Computed values

| crystal | case | method | calculated largest gap near EF [eV] | calculated energy separation between the highest filled and lowest empty states [eV] | experiment |
|---|---|---|---|---|---|
| kesterite copper zinc germanium sulfide | gallium at the germanium position (Ga(Ge)), 1 of 4 replaced | DFT (r2SCAN) | 1.064 | 0.000 | undoped Cu2ZnGeS4 (I-4): band gap = 2.25 eV (single crystal, spectroscopic ellipsometry at room temperature) |